With GGA-PBEsol, we obtain for Y₆Zn₂AlIn₃ [I4mm, tetragonal] an average volume per atom of 24 Å³ per atom.

With PET-MAD-S 1.6 (machine-learned potential), we obtain for Zn₄N₂BrI [R3̄m, rhombohedral] an average volume per atom of 16 Å³ per atom.

Calculations on MnTe [Cmc2₁, orthorhombic] (+0.8% [100] uniaxial strain) with r²SCAN yield an average volume per atom of 32 Å³ per atom. When unstrained MnTe (P63/mmc) is measured, the volume is 25.25 Å³/atom (diffraction).

With MACE-MPA-0 (machine-learned potential), we obtain for SrPbHf₂O₆ [Imm2, orthorhombic] (-2% [001] uniaxial strain) an average volume per atom of 14 Å³ per atom.

With GGA-PBEsol, we obtain for Ti2GeC [R3m] an average volume per atom of 13 Å³ per atom.

With HSE, we obtain for HfRuCuSi₂ [I4̄m2, tetragonal] an average volume per atom of 15 Å³ per atom.

Calculations on C₃Si₂ [Imm2, orthorhombic] with PET-OMAD-S (machine-learned potential) yield an average volume per atom of 9 Å³ per atom.

Calculations on Li2MgSnSe3S [P1] with B3LYP yield an average volume per atom of 26 Å³ per atom.

Calculations on ZrMoWO8 [P3m1] with PET-OMat-S+D3(BJ) (machine-learned potential) yield an average volume per atom of 17 Å³ per atom.

Calculations on ScPdNi₄ [F4̄3m, cubic] with r2SCAN+rVV10 yield an average volume per atom of 12 Å³ per atom.

With MACE-MPA-0 (machine-learned potential), we obtain for Ti4TaWAl6 [C2/m] an average volume per atom of 16 Å³ per atom.

Calculations on Ag₂O [Cmcm, orthorhombic] with PET-OMat-S (machine-learned potential) yield an average volume per atom of 16 Å³ per atom. When Ag2O (Pn-3m) is measured, the volume is 17.50 Å³/atom (diffraction).

Calculations on Hf2CrN [P-3m1] with r²SCAN yield an average volume per atom of 15 Å³ per atom.

Calculations on MnFe₃ [Pm3̄m, cubic] with PET-OMAD-S (machine-learned potential) yield an average volume per atom of 10 Å³ per atom.

Calculations on NiAu₂ [I4/mmm, tetragonal] with PET-OMat-S (machine-learned potential) yield an average volume per atom of 15 Å³ per atom.

With WC, we obtain for rock-salt SrSe [Fm3̄m, cubic] an average volume per atom of 30 Å³ per atom. In experiments on it, the volume is 30.23 Å³/atom (diffraction).